First-principles data

We ran DFT (PBEsol) on Mg₆NiPtPd₄ in #139 (uniaxial strain ε = -0.8% along [001]) and found that its V/N is 15 Å³/atom.
We ran rigid-ion Morse (force field) on Cu2O in Pn-3m and found that its V/N is 13 Å³/atom. When it is measured, the volume is 12.97 Å³/atom (diffraction).
We ran vdW-DF3-opt2 on Rb₂CdF₂Cl₂ in #139 (under an applied pressure of 6 GPa) and found that its V/N is 21 Å³/atom.
We ran mBEEF on Ba₂HfTiRh₂Sb₄ in #21 and found that its V/N is 26 Å³/atom.
We ran r2SCAN meta-GGA on ScGaAl2N4 in R3m (+0.75% biaxial strain in the (0001) plane) and found that its V/N is 12 Å³/atom.
When HfMoGe in Pnma (+1.5% biaxial strain in the (100) plane) is calculated with SevenNet-l3i5 (machine-learned potential), the V/N is 17 Å³/atom.
We ran HSE06+D3(BJ) on In₄Se₅S in #8 (uniaxial strain ε = -2.4% along [010]) and found that its V/N is 24 Å³/atom.
We ran r2SCAN meta-GGA on K₂NaIrH₆ in #225 (-1.6% equibiaxial strain in (110)) and found that its V/N is 13 Å³/atom.